DFT results

| crystal | space group | method | V/N [Å3/atom] | experiment |
|---|---|---|---|---|
| Mn4Al4Si3Ge | I4mm | GGA-PBEsol | 14 | - |
| ScSbO<sub>3</sub> | R3m, rhombohedral | GGA-PBEsol | 15 | - |
| S | C2221 | rVV10 | 25 | S (Fddd): volume = 25.52 Å³/atom (diffraction) |
| Nb<sub>5</sub>Ga | P2/m, monoclinic | optB88-vdW | 18 | - |